First-principles data

With optB86b-vdW, we obtain for tetragonal niobium monoarsenide in I4₁md, tetragonal (remark: without LO-TO splitting) an ω_max(Γ) of 260 cm⁻¹. Measurements on NbAs (I41md) find a highest zone-centre phonon of 268.2 cm⁻¹ (non-centrosymmetric body-centred tetragonal (NbAs type), single crystal, 300 K, polarized micro-Raman).
Calculations on tetragonal Sn₂Si₃Ge₅ in I-4m2, tetragonal (-2.4% biaxial strain in the (001) plane) with vdW-DF yield a V/N of 26 Å³ per atom.
With GGA-PBEsol, we obtain for trigonal MgZnAsF in P3m1, trigonal (at 4 GPa) a V/N of 19 Å³ per atom.
Calculations on monoclinic La₃Sc₂N₅ in C2/m, monoclinic (+1.5% biaxial strain in the (001) plane, other dimensions held) with MACE-MPA-0+D3(BJ) (machine-learned potential) yield a total energy per atom referenced to zero strain of 6.627 meV per atom and a mean in-plane stress (negative in compression) of 4.444 GPa.
With r2SCAN meta-GGA, we obtain for tetragonal InPS₄ in I-4, tetragonal (-1.5% biaxial strain in the (100) plane) (remark: without LO-TO splitting) an ω_max(Γ) of 553 cm⁻¹.
Calculations on orthorhombic BaSrZr₂O₆ in Amm2, orthorhombic (+2.4% biaxial strain in the (001) plane) with GGA-PBEsol (remark: doubtful) yield a hole effective mass (harmonic mean over directions) of 1.290 mₑ.
Calculations on InLiO in P4/mmm with rSCAN yield a N(E) within ~0.4 eV of E_F of 0.130 states/eV per atom.
Calculations on tetragonal scandium orthoniobate in P-4m2, tetragonal with GGA-PBE yield a hole effective mass (harmonic mean over directions) of 1.271 mₑ.